Electron mobility at 300 K: calculated and measured

cubic InN
- calculated, PBEsol on HSE06 bands + SOC: 11290 cm²/(V s)
- experiment: 220 cm²/(V s) (zincblende, 300 K)

γ-InSe (R3m)
- calculated, PBEsol on HSE06 bands + SOC: 1034 cm²/(V s)
- experiment: 1390 cm²/(V s) (3.2e+14 carriers per cm³, in the basal plane, 295 K, Hall mobility, Hall effect)

CdSnP2 chalcopyrite
- calculated, PBEsol on HSE06 bands + SOC: 4256 cm²/(V s)
- calculated, AMSET without the carriers' screening of phonons (r2SCAN's bands fitted to HSE06's, with spin-orbit coupling): 2602 cm²/(V s)
- experiment: 2000 cm²/(V s) (chalcopyrite, single crystal, 1e+17 carriers per cm³, n-type, nominally pure, solution-grown, typical value)

wurtzite GaN (P63mc)
- calculated, PBEsol on HSE06 bands + SOC: 1617 cm²/(V s)
- experiment: 1250 cm²/(V s) (wurtzite)
- experiment: 900 cm²/(V s) (bulk material)
- experiment: 1200 cm²/(V s) (wurtzite)
- experiment: 1000 cm²/(V s) (wurtzite)

sphalerite-type CdTe
- calculated, PBEsol on HSE06 bands + SOC: 1283 cm²/(V s)
- experiment: 1100 cm²/(V s) (zincblende)

SnS (Pnma)
- calculated, PBEsol on HSE06 bands + SOC: 308.1 cm²/(V s)
- experiment: 92 cm²/(V s) (single crystal, 1.7e+18 carriers per cm³, 298 K, n-type, S-deficient SnS1-x (Sn:S about 1:0.96))
- experiment: 8.3 cm²/(V s) (polycrystal, n-type, grain-boundary scattering present)
- experiment: 13 cm²/(V s) (orthorhombic)

rutile SnO2 (P42/mnm)
- calculated, PBEsol on HSE06 bands + SOC: 346.9 cm²/(V s)
- experiment: 260 cm²/(V s)

sphalerite (ZnS)
- calculated, PBEsol on HSE06 bands + SOC: 459.4 cm²/(V s)
- experiment: 110 cm²/(V s) (295 K)

zinc-blende BP (F-43m)
- calculated, PBEsol on HSE06 bands + SOC: 1391 cm²/(V s)
- experiment: 120 cm²/(V s) (300 K, drift mobility, purest material)
- experiment: 40 cm²/(V s) (300 K)

defect chalcopyrite HgIn2Te4 (I-4)
- calculated, AMSET without the carriers' screening of phonons (r2SCAN's bands fitted to HSE06's, with spin-orbit coupling): 532 cm²/(V s)
- experiment: 200 cm²/(V s) (defect chalcopyrite, 298 K)

zinc-blende GaP
- calculated, AMSET in r2SCAN: 364 cm²/(V s)
- calculated, PBEsol on HSE06 bands + SOC: 278.7 cm²/(V s)
- experiment: 150 cm²/(V s) (298 K)
- experiment: 200 cm²/(V s) (zincblende, 300 K)
- experiment: 160 cm²/(V s) (zincblende, 300 K, drift mobility)

wurtzite CdS
- calculated, PBEsol on HSE06 bands + SOC: 385.4 cm²/(V s)
- experiment: 0.034 m²/(V s), or 340 cm²/(V s) (300 K, intrinsic)
- experiment: 250 cm²/(V s) (295 K)

zinc-blende CdS (F-43m)
- calculated, AMSET without the carriers' screening of phonons (r2SCAN's bands fitted to HSE06's, with spin-orbit coupling): 261 cm²/(V s)
- calculated, AMSET (r2SCAN's bands fitted to HSE06's, with spin-orbit coupling): 263 cm²/(V s)
- calculated, PBEsol on HSE06 bands + SOC: 384.9 cm²/(V s)
- experiment: 20 cm²/(V s) (sphalerite)

Mg3Sb2 (P-3m1)
- calculated, PBEsol on HSE06 bands + SOC: 365.9 cm²/(V s)
- calculated, AMSET without the carriers' screening of phonons (r2SCAN's bands fitted to HSE06's, with spin-orbit coupling): 201 cm²/(V s)
- experiment: 20 cm²/(V s) (298 K)
- experiment: 19 cm²/(V s) (hexagonal, 300 K)

α-SnS (Pnma)
- calculated, PBEsol on HSE06 bands + SOC: 207.5 cm²/(V s)
- experiment: 92 cm²/(V s) (single crystal, 1.7e+18 carriers per cm³, 298 K, n-type, S-deficient SnS1-x (Sn:S about 1:0.96))
- experiment: 8.3 cm²/(V s) (polycrystal, n-type, grain-boundary scattering present)

trigonal Se (P3121)
- calculated, PBEsol on HSE06 bands + SOC: 292.9 cm²/(V s)
- experiment: 2 cm²/(V s) (293 K)